YGa2Al3N6 (P3m1) by PBE+SOC → calculated band gap 2.30 eV
GeSe (Pnma), on the lattice of GeS by HSE → calculated band gap 0.77 eV; vs experiment: unstrained GeSe (orthorhombic, Pnma): band gap 1.14 eV (single crystal)
LiFeP2O7 (P21), spins alternating (001) planes by HSE → calculated band gap 3.77 eV; vs experiment: LiFeP2O7 (P21): optical gap 2.58 eV (single crystal, absorption edge in optical transmission)
Cd4S3Se (Amm2), +1.5% uniaxial strain along [010] by HSE → calculated band gap 1.77 eV
Hf3ZrO8 (P-42m), -1.5% biaxial strain in the (001) plane by HSE06@PBE (remark: doubtful: the step to a band edge, which was taken from another method's bands, may not hold here) → calculated band gap 6.48 eV
cubic perovskite LaAlO3, +2% biaxial strain in the (111) plane, other dimensions held by GW (G0W0 from PBE) → calculated band gap 4.65 eV; vs experiment: unstrained LaAlO3 (perovskite): band gap 5.6 eV (d-state bandgap)
β-Si3N4 (P63/m), at 8 GPa by GGA-PBE → calculated band gap 4.36 eV; vs experiment: Si3N4 (amorphous) at ambient pressure: band gap 5.0 eV (298 K)
ice VIII (H2O) (I41/amd) by r²SCAN → calculated band gap 5.92 eV; vs experiment: H2O (ice, P63/mmc): optical gap 7.4 eV (ultraviolet absorption edge)